Experimentally, unstrained SnS2 (CdI2 type, berndtite, P-3m1) has a band gap of 2.2 eV. Calculations on berndtite (tin disulfide) (space group No. 164) (+0.75% shear deformation between [1-100] and [0001]) with RS-DDH yield a calculated E_gap of 2.31 eV.
With HSE, we obtain for YMn2Ga2C (space group P4/mmm) (-2% uniaxial strain along [100]) a calculated E_gap of 0.00 eV.
Calculations on Ir2Mg3Rh (space group No. 123) with r²SCAN yield a calculated E_gap of 0.00 eV.
Calculations on Be2SSe4Zn3 (space group No. 160) with HSE yield a calculated E_gap of 3.01 eV.
Calculations on AlHfTi6 (space group No. 187) (biaxially strained by -0.5% in the (0001) plane) with GGA-PBEsol yield a calculated E_gap of 0.00 eV.
With GGA-PBEsol, we obtain for Cs2H4Mg (space group No. 139) a calculated E_gap of 2.86 eV.
Calculations on Li2TaNbSe6 (space group R3) with r²SCAN yield a calculated E_gap of 0.90 eV.
With HSE, we obtain for In4AlAs3Sb2 (space group R3m) a calculated E_gap of 0.00 eV.
With HSE, we obtain for Mg2PbSiSb4 (space group I-4) a calculated E_gap of 0.67 eV.
Measurements on N2OTaY (alloy, Pnma) find a band gap of 2.1 eV (diffuse reflectance). Calculations on N2OTaY (space group No. 26) with r²SCAN yield a calculated E_gap of 1.86 eV.
With AM05, we obtain for MoN3W2 (space group No. 8) a calculated E_gap of 0.00 eV.
With DD-RSH-CAM, we obtain for Al5As4Sb (space group I-4) (+1.6% uniaxial strain along [001]) a calculated E_gap of 1.92 eV.